{"compound": "BaYPuO6", "space_group": "P-31c, #163", "method": "r2SCAN shifted to the HSE06 gap", "RI at 589 nm (polarization ⊥ c)": 2.17, "c-axis refractive index at 589 nm": 2.02}
{"compound": "In5ICl4", "space_group": "C2/m", "method": "r2SCAN+rVV10 shifted to the HSE06 gap", "n (λ = 589 nm, E nearly ⊥ ab)": 2.98, "n(589 nm) at 4° from the a axis": 3.12, "refractive index along the b axis at 589 nm": 3.36}
{"compound": "Li4PmTb3Te8", "space_group": "R-3m", "method": "r2SCAN+rVV10 shifted to the HSE06 gap", "RI at 589 nm (polarization ⊥ c)": 3.32, "c-axis refractive index at 589 nm": 3.05}
{"compound": "CaGa4Se7", "space_group": "Pmn2_1, #31", "method": "r2SCAN+rVV10 shifted to the HSE06 gap", "index of refraction for a-polarized light (589 nm)": 2.72, "refractive index along the b axis at 589 nm": 2.61, "c-axis refractive index at 589 nm": 2.63}
{"compound": "carbon dioxide", "space_group": "R-3c, #167", "method": "r2SCAN+rVV10 shifted to the HSE06 gap", "RI at 589 nm (polarization ⊥ c)": 1.52, "c-axis refractive index at 589 nm": 1.54, "lab value": "CO2 (cubic): refractive index 1.4 (at 589 nm, solid CO2); CO2 (solid, Pa-3): refractive index 1.41 (at 589 nm)"}
{"compound": "ZnNi4O8", "space_group": "R-3m", "method": "r2SCAN+U shifted to the HSE06 gap", "RI at 589 nm (polarization ⊥ c)": 3.08, "c-axis refractive index at 589 nm": 2.58}
{"compound": "BiInS3", "space_group": "P2_1/m, #11", "method": "r2SCAN shifted to the HSE06 gap with spin–orbit coupling", "n(589 nm) nearly ⊥ bc": 3.49, "n (λ = 589 nm, E at 5° to c)": 3.92, "refractive index along the b axis at 589 nm": 4.02}
{"compound": "plumbic oxide", "space_group": "I4_1/amd, #141", "method": "r2SCAN shifted to the HSE06 gap", "RI at 589 nm (polarization ⊥ c)": 2.61, "c-axis refractive index at 589 nm": 3.02, "lab value": "PbO2 (rutile, P42/mnm): refractive index 2.35 (at 589 nm, in the basal plane), refractive index 2.25 (at 589 nm, along c)"}
{"compound": "Tl4Y3NpS8", "space_group": "R-3m, #166", "method": "r2SCAN+rVV10 shifted to the HSE06 gap", "RI at 589 nm (polarization ⊥ c)": 2.86, "c-axis refractive index at 589 nm": 2.74}
{"compound": "Ca4Sb2Te", "space_group": "I-42d", "method": "r2SCAN+rVV10 shifted to the HSE06 gap", "RI at 589 nm (polarization ⊥ c)": 3.63, "c-axis refractive index at 589 nm": 3.70}
{"compound": "Ba2HfTe2S2", "space_group": "I4/mmm, #139", "method": "r2SCAN+rVV10 shifted to the HSE06 gap", "RI at 589 nm (polarization ⊥ c)": 3.20, "c-axis refractive index at 589 nm": 3.29}
{"compound": "BaLa2PtO5", "space_group": "P4/mbm, #127", "method": "r2SCAN shifted to the HSE06 gap", "RI at 589 nm (polarization ⊥ c)": 2.28, "c-axis refractive index at 589 nm": 2.32}
{"compound": "Ti2SnTaO8", "space_group": "Cmmm, #65", "method": "r2SCAN+U shifted to the HSE06 gap", "index of refraction for a-polarized light (589 nm)": 1.82, "refractive index along the b axis at 589 nm": 2.24, "c-axis refractive index at 589 nm": 1.48}
{"compound": "AgCdBr3", "space_group": "P2_1/m, #11", "method": "r2SCAN+rVV10 shifted to the HSE06 gap", "refractive index along the b axis at 589 nm": 2.13, "n(589 nm) at 32° from the a axis": 2.14, "n (λ = 589 nm, E at 43° to c)": 2.17}
{"compound": "Sr2ZnO2Cl2", "space_group": "I4/mmm, #139", "method": "r2SCAN shifted to the HSE06 gap", "RI at 589 nm (polarization ⊥ c)": 1.87, "c-axis refractive index at 589 nm": 1.89}
{"compound": "CuAl2Se3I", "space_group": "Cm, #8", "method": "r2SCAN+rVV10 shifted to the HSE06 gap", "refractive index along the b axis at 589 nm": 2.48, "n(589 nm) at 4° from the a axis": 2.51, "n (λ = 589 nm, E nearly ⊥ ab)": 2.55}
{"compound": "Li6CrF12", "space_group": "R-3, #148", "method": "r2SCAN shifted to the HSE06 gap", "RI at 589 nm (polarization ⊥ c)": 1.02, "c-axis refractive index at 589 nm": 2.73}
{"compound": "Na4ZnP6O18·6H2O", "space_group": "P-1", "method": "r2SCAN shifted to the HSE06 gap", "index of refraction at 36° to the b-axis for a wavelength of 589 nm": 1.49, "n (λ = 589 nm, E nearly ⊥ ab)": 1.50, "n(589 nm) at 20° from the a axis": 1.52}
{"compound": "wolframite-type MgWO4", "space_group": "P2/c", "method": "r2SCAN shifted to the HSE06 gap", "refractive index along the b axis at 589 nm": 2.09, "n(589 nm) at 34° from the a axis": 2.17, "n (λ = 589 nm, E at 35° to c)": 2.20, "lab value": "refractive index 2.016 (at 1064 nm, middle principal value, prisms)"}
{"compound": "C11H15N3O6S", "space_group": "P2_1, #4", "method": "r2SCAN+rVV10 shifted to the HSE06 gap", "n (λ = 589 nm, E at 39° to c)": 1.60, "refractive index along the b axis at 589 nm": 1.70, "n(589 nm) at 41° from the a axis": 1.81}
{"compound": "Cs2LiLuBi2", "space_group": "Ibam", "method": "r2SCAN+rVV10 shifted to the HSE06 gap", "index of refraction for a-polarized light (589 nm)": 3.22, "refractive index along the b axis at 589 nm": 3.08, "c-axis refractive index at 589 nm": 4.01}
{"compound": "Na3Er(PO4)2", "space_group": "C2/m, #12", "method": "r2SCAN shifted to the HSE06 gap", "n (λ = 589 nm, E at 19° to c)": 1.60, "refractive index along the b axis at 589 nm": 1.61, "n(589 nm) at 19° from the a axis": 1.62}
{"compound": "Cs3CePm2S6", "space_group": "C2/m, #12", "method": "r2SCAN+rVV10 shifted to the HSE06 gap", "refractive index at 589 nm normal to the ab plane": 2.02, "refractive index along the b axis at 589 nm": 2.10, "index of refraction for a-polarized light (589 nm)": 2.10}
{"compound": "P4O7Se", "space_group": "P-1, #2", "method": "r2SCAN+rVV10 shifted to the HSE06 gap", "n(589 nm) at 42° from the a axis": 1.74, "index of refraction at 31° to the b-axis for a wavelength of 589 nm": 1.82, "n (λ = 589 nm, E at 23° to c)": 2.00}